Simulation summary

Cl$_{3}$NbO in P-42$_{1}$m / r2SCAN+D3(BJ) (remark: doubtful) / lattice parameter c 3.880 angstrom / average nearest-neighbor distance ⟨d$_{NN}$⟩ 2.135 angstrom / shortest bond length from Nb to its first coordination sphere 1.783 angstrom / longest center-to-vertex distance in the Nb coordination polyhedron 1.783 angstrom; vs expt.: a = 10.896, c = 3.948 Å (diffraction)
GeSn in R-3m, biaxially strained by -3% in the (11-20) plane / r2SCAN meta-GGA / lattice parameter c 20.84 angstrom / D$_{calc}$ 5.657 g/cm^3 / average nearest-neighbor distance ⟨d$_{NN}$⟩ 2.573 angstrom / shortest bond length from Ge to its first coordination sphere 2.542 angstrom / longest center-to-vertex distance in the Ge coordination polyhedron 2.604 angstrom / ε$_{zz}$ (z normal to the (11-20) plane) 2.413 %
In$_{5}$P$_{4}$Sb in I-4m2, under uniaxial strain of -2% in the [100] direction / DFT (PBEsol) / lattice parameter c 30.30 angstrom / D$_{calc}$ 5.070 g/cm^3 / average nearest-neighbor distance ⟨d$_{NN}$⟩ 2.572 angstrom / shortest bond length from Sb to its first coordination sphere 2.751 angstrom / longest center-to-vertex distance in the Sb coordination polyhedron 2.755 angstrom / average transverse strain 0.582 %
AgBaIn$_{2}$Rh in I4mm / DFT (PBEsol) (remark: doubtful) / lattice parameter c 11.78 angstrom
LiAsSe2 in R-3m / r2SCAN meta-GGA (remark: doubtful) / lattice parameter c 19.31 angstrom
FeLiP in P4/nmm, under uniaxial strain of +3% in the [110] direction / DFT (PBEsol) (remark: doubtful) / lattice parameter c 5.808 angstrom; vs expt.: unstrained FeLiP (P4/nmm): c = 6.041 Å (single crystal)
AsInPt$_{5}$ in P4/mmm, biaxially strained by +1% in the (100) plane / DFT (PBE) / lattice parameter c 7.226 angstrom / D$_{calc}$ 16.30 g/cm^3 / average nearest-neighbor distance ⟨d$_{NN}$⟩ 2.639 angstrom / shortest bond length from As to its first coordination sphere 2.535 angstrom / longest center-to-vertex distance in the As coordination polyhedron 2.566 angstrom / ε$_{zz}$ (z normal to the (100) plane) -1.284 %; vs expt.: unstrained AsInPt5 (tetragonal, P4/mmm): a = 3.997, c = 7.055 Å
cinnabar HgTe in P3121 / DFT (PBE) / lattice parameter c 10.41 angstrom / D$_{calc}$ 8.076 g/cm^3 / average nearest-neighbor distance ⟨d$_{NN}$⟩ 2.744 angstrom / minimum nearest-neighbour distance for Hg 2.744 angstrom; vs expt.: HgTe (F-43m): density = 8.2 g/cm³ (300 K)
Hg5S4Se in I-4m2 / DFT (PBEsol) (remark: doubtful) / lattice parameter c 29.59 angstrom
HfMgO$_{6}$Zn$_{3}$ in R3m / DFT (PBE) (remark: doubtful) / lattice parameter c 40.93 angstrom
GeSnTe$_{2}$ in R-3m, biaxially strained by -2% in the (11-20) plane / DFT (PBEsol) / lattice parameter c 20.77 angstrom / D$_{calc}$ 6.730 g/cm^3 / average nearest-neighbor distance ⟨d$_{NN}$⟩ 2.953 angstrom / shortest bond length from Ge to its first coordination sphere 2.916 angstrom / longest center-to-vertex distance in the Ge coordination polyhedron 2.966 angstrom / ε$_{zz}$ (z normal to the (11-20) plane) 1.217 %
In$_{7}$Te$_{10}$ in R32, biaxially strained by +2.4% in the (11-20) plane / DFT (PBEsol) / lattice parameter c 19.33 angstrom / D$_{calc}$ 5.559 g/cm^3 / average nearest-neighbor distance ⟨d$_{NN}$⟩ 2.787 angstrom / shortest bond length from In to its first coordination sphere 2.745 angstrom / longest center-to-vertex distance in the In coordination polyhedron 2.869 angstrom / ε$_{zz}$ (z normal to the (11-20) plane) -1.521 %; vs expt.: unstrained In7Te10 (R32): a = 14.873, c = 18.91 Å (diffraction)
CuInSe2 in R3m, -0.75% biaxial strain in the (10-10) plane / DFT (PBE) / lattice parameter c 20.25 angstrom / D$_{calc}$ 5.535 g/cm^3 / average nearest-neighbor distance ⟨d$_{NN}$⟩ 2.494 angstrom / shortest bond length from Cu to its first coordination sphere 2.431 angstrom / longest center-to-vertex distance in the Cu coordination polyhedron 2.551 angstrom / ε$_{zz}$ (z normal to the (10-10) plane) 0.673 %; vs expt.: unstrained CuInSe2 (chalcopyrite, I-42d): density = 5.77 g/cm³
Al$_{2}$LuO$_{6}$Y in P-3m1, biaxially strained by +2% in the (10-10) plane / r2SCAN meta-GGA / lattice parameter c 11.66 angstrom / D$_{calc}$ 5.839 g/cm^3 / average nearest-neighbor distance ⟨d$_{NN}$⟩ 1.937 angstrom / shortest bond length from Lu to its first coordination sphere 2.223 angstrom / longest center-to-vertex distance in the Lu coordination polyhedron 2.247 angstrom / ε$_{zz}$ (z normal to the (10-10) plane) -2.000 %
KO$_{2}$Sc in R-3m, under uniaxial strain of +3% in the [1-100] direction / DFT (PBEsol) / lattice parameter c 18.12 angstrom / D$_{calc}$ 3.505 g/cm^3 / average nearest-neighbor distance ⟨d$_{NN}$⟩ 2.280 angstrom / shortest bond length from O to its first coordination sphere 2.143 angstrom / longest center-to-vertex distance in the O coordination polyhedron 2.190 angstrom / average transverse strain -0.586 %; vs expt.: unstrained KO2Sc (R-3m): c = 18.3 Å (powder, X-ray diffraction); unstrained KO2Sc (α-NaFeO2 type, R-3m): density = 3.46 g/cm³ (powder)
C$_{2}$N$_{3}$Nb$_{5}$ in R-3m, biaxially strained by -1% in the (10-10) plane / DFT (PBE) / lattice parameter c 38.41 angstrom / D$_{calc}$ 8.094 g/cm^3 / average nearest-neighbor distance ⟨d$_{NN}$⟩ 2.194 angstrom / shortest bond length from C to its first coordination sphere 2.176 angstrom / longest center-to-vertex distance in the C coordination polyhedron 2.192 angstrom / ε$_{zz}$ (z normal to the (10-10) plane) 0.799 %
CaCdF$_{4}$ in R-3m, biaxially strained by +1.5% in the (10-10) plane / DFT (PBE) / lattice parameter c 19.41 angstrom / D$_{calc}$ 4.485 g/cm^3 / average nearest-neighbor distance ⟨d$_{NN}$⟩ 2.356 angstrom / shortest bond length from F to its first coordination sphere 2.352 angstrom / longest center-to-vertex distance in the F coordination polyhedron 2.421 angstrom / ε$_{zz}$ (z normal to the (10-10) plane) -1.569 %
LaYAl2O6 in I-42m, -1.6% uniaxial strain along [100] / DFT (PBEsol) / lattice parameter c 7.578 angstrom / D$_{calc}$ 6.073 g/cm^3 / average nearest-neighbor distance ⟨d$_{NN}$⟩ 1.987 angstrom / shortest bond length from Y to its first coordination sphere 2.326 angstrom / longest center-to-vertex distance in the Y coordination polyhedron 2.635 angstrom / average transverse strain 0.371 %
As$_{3}$B$_{2}$Sb in P-6m2, biaxially strained by -1% in the (0001) plane / PBE+D3(BJ) (remark: doubtful) / lattice parameter c 24.25 angstrom / ε$_{zz}$ (z normal to the (0001) plane) -0.226 %
BiFe$_{2}$O$_{6}$Ti in R3, under uniaxial strain of -2.25% in the [11-20] direction / DFT (PBE) (remark: doubtful: the cells may differ in a second way, such as a distortion that only some of them made, so their differences needn't come from the stated change) / lattice parameter c 14.54 angstrom / D$_{calc}$ 6.555 g/cm^3 / average nearest-neighbor distance ⟨d$_{NN}$⟩ 1.977 angstrom / shortest bond length from O to its first coordination sphere 1.896 angstrom / longest center-to-vertex distance in the O coordination polyhedron 2.301 angstrom / average transverse strain 1.045 %
CuBiOTe in P4/nmm, +1% biaxial strain in the (100) plane / r2SCAN meta-GGA / lattice parameter c 9.737 angstrom / D$_{calc}$ 8.717 g/cm^3 / average nearest-neighbor distance ⟨d$_{NN}$⟩ 2.501 angstrom / shortest bond length from Te to its first coordination sphere 2.653 angstrom / longest center-to-vertex distance in the Te coordination polyhedron 2.658 angstrom / ε$_{zz}$ (z normal to the (100) plane) -0.729 %; vs expt.: unstrained CuBiOTe (P4/nmm): a = 4.04, c = 9.52 Å (powder)
BrClF$_{2}$Pb$_{2}$ in P4mm, under uniaxial strain of +1.5% in the [100] direction / DFT (PBE) / lattice parameter c 7.701 angstrom / D$_{calc}$ 6.995 g/cm^3 / average nearest-neighbor distance ⟨d$_{NN}$⟩ 2.764 angstrom / shortest bond length from Pb to its first coordination sphere 2.532 angstrom / longest center-to-vertex distance in the Pb coordination polyhedron 2.618 angstrom / average transverse strain -0.697 %
alpha-AlNaO$_{2}$, under uniaxial strain of +0.5% in the [1-100] direction / DFT (PBE) / lattice parameter c 16.07 angstrom / D$_{calc}$ 3.476 g/cm^3 / average nearest-neighbor distance ⟨d$_{NN}$⟩ 2.057 angstrom / shortest bond length from Al to its first coordination sphere 1.955 angstrom / longest center-to-vertex distance in the Al coordination polyhedron 1.964 angstrom / average transverse strain -0.094 %; vs expt.: AlNaO2 (α-NaFeO2 type, R-3m): density = 3.61 g/cm³ (high-pressure form, synthesised at 110 kbar and 900 C); unstrained AlNaO2 (α-NaFeO2 type, R-3m): a = 2.868, c = 15.88 Å
zeta′-Au$_{5}$Sn, biaxially strained by +0.8% in the (10-10) plane / r2SCAN meta-GGA / lattice parameter c 14.56 angstrom / D$_{calc}$ 16.51 g/cm^3 / average nearest-neighbor distance ⟨d$_{NN}$⟩ 2.922 angstrom / shortest bond length from Au to its first coordination sphere 2.900 angstrom / longest center-to-vertex distance in the Au coordination polyhedron 3.010 angstrom / ε$_{zz}$ (z normal to the (10-10) plane) -1.171 %; vs expt.: unstrained Au5Sn (ζ', hcp, R32): density = 17.08 g/cm³; unstrained Au5Sn (R32): a = 5.092, c = 14.333 Å (diffraction)